- monoclinic C<sub>2</sub>H<sub>6</sub>Cd (space group P2<sub>1</sub>/c, no. 14): r2SCAN+D3(BJ) conduction-band effective mass 0.93 m_0
- monoclinic C<sub>10</sub>H<sub>8</sub>N<sub>6</sub> (space group P2<sub>1</sub>, no. 4), external pressure of 0.5 GPa: LAK computed band gap E<sub>g</sub> 4.1 eV
- Ca2Hf7O16 (space group R-3): HSE06 computed smallest valence-to-conduction band gap at the same k-point 6.071 eV
- rhombohedral copper nickel molybdenum oxide (Cu<sub>2</sub>NiMoO<sub>6</sub>) (space group R3, no. 146): optB88-vdW (remark: doubtful) heat of formation -1.3 eV per atom
- orthorhombic Sr<sub>2</sub>Mg<sub>2</sub>SiGe (space group Ima2, no. 46): TM (remark: doubtful: it includes the strain energy of another functional's geometry) relative energy E<sub>rel</sub> (reference: P4mm ordering) 0.213 meV per atom
- orthorhombic Ti<sub>4</sub>RhCu intermetallic (space group Cmmm, no. 65): r2SCAN average volume per atom 15 A^3/atom
- hexagonal zirconium lead phosphide (Zr<sub>2</sub>PbP) (space group P6<sub>3</sub>/mmc, no. 194), ε<sub>biax</sub> = -1% in the (10-10) plane: PBEsol average volume per atom 21 A^3/atom
- ScIr2Hf (space group Fm-3m): HSE06 computed band gap E<sub>g</sub> 0.0 eV
- orthorhombic La<sub>2</sub>Y<sub>2</sub>PtCu<sub>3</sub> intermetallic (space group Pmm2, no. 25), Pmm2-type order, 50% pairs of dissimilar atoms: PBEsol computed band gap E<sub>g</sub> 0.0 eV
- orthorhombic titanium triselenide (space group Cmcm, no. 63): rev-vdW-DF2 lowest optical-branch frequency at the BZ center (negative for an imaginary mode) 35.87 cm-1
- trigonal Zn<sub>6</sub>STe<sub>5</sub> (space group P3m1, no. 156), ε<sub>biax</sub> = +1.5% in the (10-10) plane: PET-OMat-S (machine-learned potential) average volume per atom 29 A^3/atom
- cubic americium dioxide (space group Fm-3m, no. 225), +2.25% (001) biaxial strain, out-of-plane dimension fixed: PBEsol (remark: doubtful) D(E) averaged from about 0.2 eV below to about 0.2 eV above E<sub>F</sub> 1.004 states/eV per atom, mean Fermi speed 1.815 10⁵ m/s, spin polarization near the Fermi level 100 %
- orthorhombic CrRh<sub>5</sub> intermetallic (space group Cmmm, no. 65): TM (remark: doubtful: it includes the strain energy of another functional's geometry) heat of formation -0.1 eV per atom
- monoclinic Zr<sub>2</sub>Pd<sub>7</sub> intermetallic (space group C2/m, no. 12): EAM (force field) (remark: without LO-TO splitting) highest Γ-point phonon frequency 285 cm-1
- orthorhombic copper tin telluride (Cu<sub>2</sub>SnTe<sub>3</sub>) (space group Imm2, no. 44), external pressure of 1 GPa: r2SCAN unit-cell parameter a 4.335 Å, unit-cell parameter b 12.91 Å, c 6.043 Å, calculated density 6.175 g/cm3, mean NN distance 2.593 Å, shortest Cu–neighbor distance in the first coordination shell 2.554 Å [experimental value: Cu2SnTe3 (Imm2): a = 4.274, b = 12.833 Å (powder XRD, on the paper's own axes); Cu2SnTe3 (phase not stated) at ambient pressure: density = 6.23 g/cm³ (directly measured, not X-ray)]
- tetragonal CoAl<sub>8</sub> intermetallic (space group I4/mmm, no. 139): PBEsol (remark: doubtful: the cell is unstable against strain in DFT) C<sub>11</sub> 94.89 GPa, C<sub>12</sub> 123.8 GPa, C<sub>13</sub> 79.35 GPa, C<sub>33</sub> 157.3 GPa, C<sub>44</sub> 23.78 GPa
- TaNb4Ru5 (space group P2/m), at 7.5 GPa: PBEsol D(E) averaged from about 0.2 eV below to about 0.2 eV above E<sub>F</sub> 0.651 states/eV per atom
- tetragonal BaPdPb<sub>3</sub> intermetallic (space group I4mm, no. 107): PET-OMat-S (machine-learned potential) lowest optical-branch frequency at the BZ center (negative for an imaginary mode) 40.56 cm-1
- trigonal lanthanum scandium tungsten oxide (LaScWO<sub>6</sub>) (space group P312, no. 149): r2SCAN (remark: doubtful) reciprocal of the direction-averaged inverse hole effective mass 2.215 m_0
- monoclinic hafnium tantalum selenide (HfTa<sub>2</sub>Se<sub>4</sub>) (space group C2/m, no. 12): PBEsol average volume per atom 20 A^3/atom
- rhombohedral Co<sub>4</sub>Cu intermetallic (space group R-3m, no. 166): MACE-MPA-0 (machine-learned potential) bulk modulus K 187 GPa
- monoclinic tantalum aluminum tungsten nitride (Ta<sub>2</sub>AlWN<sub>2</sub>) (space group P2<sub>1</sub>/m, no. 11): r2SCAN mean first-shell distance at the Al site 2.395 Å
- trigonal Hf<sub>4</sub>MoS<sub>8</sub>Te<sub>2</sub> (space group P3m1, no. 156): PBEsol (remark: doubtful: it includes the strain energy of another functional's geometry) heat of formation -1.3 eV per atom
- tetragonal magnesium zinc oxide (MgZnO<sub>2</sub>) (space group I-42d, no. 122), +1.5% (001) biaxial strain, out-of-plane dimension fixed: LDA computed smallest valence-to-conduction band gap at the same k-point 2.029 eV [experimental value: MgZnO2 (alloy, P63mc): band gap = 4.5 eV (film)]